Simulation summary

PBEsol predicts that ScCo2Si2 in I4/mmm has a calculated energy gap of 0.00 eV.
r2SCAN gives AlIn2Sb3 in I4/mmm (+3% [110] uniaxial strain) an avg. transverse strain ε_T of -0.594 %.
mTASK predicts that Sn2AuCo3 in P-3m1 (ferromagnetically ordered) has a net magnetization of 0.57 Bohr magnetons per atom.
HSE12 predicts that FePO4 in I41/a (6 GPa) has a largest atomic spin magnetic moment of 4.292 Bohr magnetons. In the lab, FePO4 (Pnma) shows an ordered moment of 4.15 μB (for Fe, at 2 K, by neutron diffraction, on a powder).
HSE06 predicts that tetragonal CrB (10 GPa) has a N(E) within ~0.2 eV of E_F of 0.307 states/eV per atom.
PET-MAD-S 1.6+D3(BJ) (machine-learned potential) gives Be3MgPo4 in P-43m a formation enthalpy of -0.20 eV/atom.
HSE06+D3 gives α-WCl6 (+4.5% shear deformation between [1-100] and [11-20]) a mean NN distance of 2.280 Å, a shortest Cl–X distance (X in the first shell) of 2.279 Å and a distance from chlorine to the furthest atom in its first coordination sphere of 2.281 Å.
PET-OMat-S (machine-learned potential) predicts that TlScK2Cl6 in R3 (30% unlike-species pairs, R3 ordering) has a total energy with respect to the R3 configuration with 100% unlike-atom pairs of -0.771 meV/atom.